Calculated properties

Cd₃Se₂S (space group Pm) / r²SCAN / ⟨dNN⟩ (Cd site, 4-fold coordination) 2.622 Å
Ga₂S₃ (space group I4₁md) / r²SCAN / electron band mass 0.32 m₀
Al₂HfF₈ (space group C2/m), under biaxial strain of -1% in the (010) plane / HSE / maximum distance from Hf to its first-shell neighbors 1.998 Å / strain component in the direction normal to (010) 0.306 %
Bi₂Cu₃Co₃ (space group Amm2) / vdW-DF2 (remark: doubtful: it includes the strain energy of another functional's geometry) / enthalpy of formation 0.58 eV atom⁻¹
Sn₃Ge₁₂Pb (space group P3m1) / r²SCAN / enthalpy of formation 0.10 eV atom⁻¹
Al₄Mn₃ (space group I4/mmm) / TASK / magnetic moment 1.38 μB per atom
Pb6Se5 (space group C2/m) / MACE-MPA-0 (machine-learned potential) / Hill shear modulus 12.57 GPa / E_VRH 32.75 GPa / Poisson's ratio from the Hill-averaged bulk and shear moduli 0.302 / vL (polycrystal) 2.355 km s⁻¹ / polycrystalline shear wave velocity 1.253 km s⁻¹ / Debye temperature from elastic constants 132.9 K
Al₅FeHf (space group P4/mmm) / DFT-LDA (remark: doubtful: the average over energy may be far from the value at the Fermi level itself, and can even change the other way) / electronic DOS in a window of about ±0.2 eV centered on the Fermi energy 0.385 states/eV per atom
NiCo₃Ir (space group Imm2) / rVV10 / enthalpy of formation 0.05 eV atom⁻¹
GaCd₂AgS₄ (space group I4̄2m) / HSE / volume per atom 23.7 Å³ per atom; vs experiment: GaCd2AgS4 (Pmn21): volume 23.30 Å³/atom (293 K, diffraction)
Hg₅Pb₃Te₈ (space group P3m1) / HSE / calculated Eg 0.43 eV
GeN (space group Pnnm) / r²SCAN / Debye temperature from elastic constants 467.3 K
Cs2AgBiBr6 (space group Fm-3m), +2.4% biaxial strain in the (001) plane / GGA-PBEsol / crystal density 4.885 g/cm^3 / mean nearest-neighbour distance 3.021 Å / shortest bond length from Ag to its first coordination sphere 2.667 Å / maximum distance from Ag to its first-shell neighbors 2.859 Å / strain component in the direction normal to (001) -1.648 %
Zr₃C₂ (space group P4/mbm) / v2-sregTM / electronic DOS in a window of about ±0.2 eV centered on the Fermi energy 0.589 states/eV per atom
CuPt₅ (space group Amm2) / HSE / electronic DOS in a window of about ±0.2 eV centered on the Fermi energy 0.826 states/eV per atom
Al₃Cr₄Hf (space group P4/mmm), at the lattice parameters of TaCr₄Al₃ / r²SCAN / electronic DOS in a window of about ±0.2 eV centered on the Fermi energy 0.419 states/eV per atom / spin polarization P close to the Fermi level -60.47 % / largest local magnetic moment (spin contribution) 2.836 μ_B / orbital contribution to the magnetic moment of the most magnetic element -0.034 μ_B
CrKRb₂I₆ (space group P3̄m1) / r²SCAN / largest local magnetic moment (spin contribution) 3.216 μ_B
InAgS (space group Ima2) / vdW-DF-cx / electronic DOS in a window of about ±0.4 eV centered on the Fermi energy 0.244 states/eV per atom
Ti₂Ta (space group Fd3̄m) / optB88-vdW / volume per atom 17.2 Å³ per atom
stannite-type ZnCu₂GeS₄ / r²SCAN / median ħω of optical transitions 5.113 eV
β-Nb₂C, uniaxial strain ε = -2% along [112̄0] / MS-B86bl / electronic DOS in a window of about ±0.2 eV centered on the Fermi energy 0.422 states/eV per atom
Mo₁₀B₄AsP (space group I422) / HSE / calculated Eg 0.00 eV
Ni₄TaZrTe₆ (space group Pm) / rev-vdW-DF2 / electronic DOS in a window of about ±0.4 eV centered on the Fermi energy 0.723 states/eV per atom
FeY₈Sb₃Te₄ (space group R3̄m) / r²SCAN / crystal density 5.857 g/cm^3 / mean nearest-neighbour distance 2.943 Å / a-axis length 8.634 Å / c-axis length 21.64 Å / ⟨dNN⟩ (Fe site, 6-fold coordination) 2.744 Å